{"formula": "rutile GeO₂", "sg": "P4₂/mnm", "xc": "DFT (LDA)", "theoretical max. energy gap near E_F [eV]": 0.874, "theoretical E_LUMO − E_HOMO [eV]": 0.874, "experimental value": "band gap 4.68 eV (rutile, 10 K, optical absorption)"}
{"formula": "HfZrO₄", "sg": "P2₁", "xc": "DFT-PBEsol", "volume [Å^3/atom]": 11.4}
{"formula": "TaNb₂C₃", "sg": "Immm", "xc": "SevenNet-l3i5 (machine-learned potential)", "volume [Å^3/atom]": 11.4}
{"formula": "GeGaSbTe₄", "sg": "R3m", "xc": "rev-vdW-DF2", "volume [Å^3/atom]": 29.0}
{"formula": "TaPtSi₂", "sg": "Pmn2₁", "case": "(1 0 0)-oriented surface, d_slab = 3.5 Å", "xc": "DFT-PBEsol", "mean nearest-neighbour distance [Å]": 2.402, "vertical distance between the film's topmost and bottommost nuclei [Å]": 1.850, "shortest interatomic contact [Å]": 2.375}
{"formula": "HfZrTi₂N₄", "sg": "I4/mmm", "case": "(1 0 0)-oriented surface, d_slab = 4.4 Å", "xc": "DFT-PBE", "remark": "doubtful: it includes the strain energy of another functional's geometry", "E_surf [J/m^2]": 1.37}
{"formula": "Si₄H", "case": "two-dimensional (2D) nanosheet, chlorine replacing the outermost hydrogen", "xc": "HSE06@PBE", "theoretical E_gap [eV]": 1.53}
{"formula": "NbW₇C₈", "sg": "Fm-3m", "xc": "RPBE", "DOS near E_F (about ±0.4 eV) [states/eV per atom]": 0.503}
{"formula": "ScSbSe₂Te", "sg": "R3m", "xc": "PBE+D3(BJ)", "G_VRH [GPa]": 26.30, "VRH Young's modulus [GPa]": 64.86, "stiffness matrix element C11 [GPa]": 85.65, "stiffness matrix element C12 [GPa]": 24.08, "stiffness matrix element C13 [GPa]": 22.50}
{"formula": "Sn4Ge2Se3Te3", "sg": "P3m1", "case": "neutral Sn vacancy (site 2 of 4), 36-atom cell", "xc": "DFT-r2SCAN", "theoretical max. energy gap near E_F [eV]": 0.584, "theoretical E_LUMO − E_HOMO [eV]": 0.000}
{"formula": "ilmenite-type MgGeO3", "sg": "R-3", "xc": "DFT-PBE", "remark": "doubtful: the cell isn't fully relaxed", "enthalpy of formation [eV/atom]": -2.02, "experimental value": "MgGeO3 (phase not stated): formation enthalpy -1208.3 kJ/mol, or -2.5046 eV/atom (298 K)"}
{"formula": "ZrSeTe", "sg": "P3m1", "xc": "r2SCAN+D3(BJ)", "volume [Å^3/atom]": 28.3}
{"formula": "Ta₂NbV₃N₆", "sg": "P31m", "xc": "PET-MAD-S 1.6 (machine-learned potential)", "G_VRH [GPa]": 45.92, "VRH Young's modulus [GPa]": 129.4, "Γ-point frequency of the computational cell's topmost phonon branch [cm⁻¹]": 634.8, "enthalpy of mixing ΔH_mix from the P3m1 end members NbVN₂ and TaVN₂ [meV per atom]": -3.090}
{"formula": "Pd2SiGe", "sg": "Pmc21", "case": "Bi substituting for Ge, 12.5% Bi", "xc": "DFT-r2SCAN", "lattice parameter along the a axis [Å]": 3.530, "b [Å]": 6.279, "c-axis lattice parameter [Å]": 5.741, "average of the 8 shortest interatomic distances from the doping site [Å]": 2.796, "per-atom volume change ΔV/V_0 [%]": 2.783}
{"formula": "PbCdSSe", "sg": "R3m", "case": "bismuth at the lead position, substitution level 1/7", "xc": "DFT-r2SCAN", "remark": "doubtful: it includes the strain energy of another functional's geometry", "substitution energy [eV]": 1.37}
{"formula": "B₁₉GeAl₄Sb₂₄", "sg": "P3m1", "xc": "DFT-r2SCAN", "DOS near E_F (about ±0.4 eV) [states/eV per atom]": 0.126}
{"formula": "hafnon (HfSiO₄)", "case": "(1 1 0)-oriented surface, d_slab = 7.0 Å", "xc": "DFT (LDA)", "CBM depth below vacuum [eV]": 3.75}
{"formula": "Co", "sg": "Fm-3m", "xc": "DFT-PBEsol", "net magnetic moment μ [Bohr magnetons per atom]": 1.58, "experimental value": "saturation moment per atom 1.75 μB (fcc, 0 K)"}
{"formula": "Sr₄HfZrTi₂O₁₂", "sg": "I4/mmm", "xc": "LAK", "remark": "doubtful: it includes the strain energy of another functional's geometry", "enthalpy of mixing ΔH_mix from the P4/mmm end members Sr₂HfTiO₆ and Sr₂ZrTiO₆ [meV per atom]": 0.078}
{"formula": "SiC", "sg": "I-4m2", "case": "gallium at the silicon position, 1-in-16 doping, with -1.2% equibiaxial strain parallel to (001)", "xc": "DFT-PBE", "remark": "doubtful", "net spin magnetisation per cell [μB]": 0.092, "max. atomic spin moment m_s [μB]": 0.006}
{"formula": "B2 RuTi", "sg": "Pm-3m", "case": "(110) surface, 4.4 Å film", "xc": "DFT-r2SCAN", "vacuum work function [eV]": 4.44}
{"formula": "Ga₂TeSe", "sg": "P3m1", "xc": "HSE06@PBE", "theoretical E_gap [eV]": 0.77, "experimental value": "GaTe0.5Se0.5 (alloy, monoclinic, C2/m): band gap 1.8 eV (nanostructure, photoluminescence)"}
{"formula": "Ti₃SnO₈", "sg": "P3m1", "xc": "DFT-PBEsol", "average high-frequency dielectric constant": 2.873}
{"formula": "CsNaAu₂", "sg": "P4/mmm", "xc": "DFT (LDA)", "theoretical E_gap [eV]": 0.00}